Simulation summary

mBEEF predicts that MoSe2 [C2/m] (remark: doubtful: it includes the strain energy of another functional's geometry) has a formation energy of -0.49 eV atom⁻¹. In experiments on MoSe2 (P63/mmc), the formation enthalpy is -234.2 kJ/mol (powder, 298.15 K, fluorine-combustion calorimetry).
HSE06 gives Fe2Ni [Cmcm] (remark: doubtful: it includes the strain energy of another functional's geometry) a formation energy of -0.03 eV atom⁻¹.